PrGa2 (P6/mmm): theory against experiment

Volume
- measured: 22.66 Å³/atom (diffraction)
- measured: 22.83 Å³/atom (diffraction)
- calculated, DFT (PBE): 23.2 Å³/atom
- calculated, DFT (r2SCAN): 22.92 Å³/atom

Formation energy
- measured: -207.9 kJ/mol, or -0.7182 eV/atom (formation enthalpy, high-temperature direct synthesis calorimetry)
- calculated, DFT (PBE): -0.69 eV/atom
- calculated, DFT (r2SCAN): -0.815 eV/atom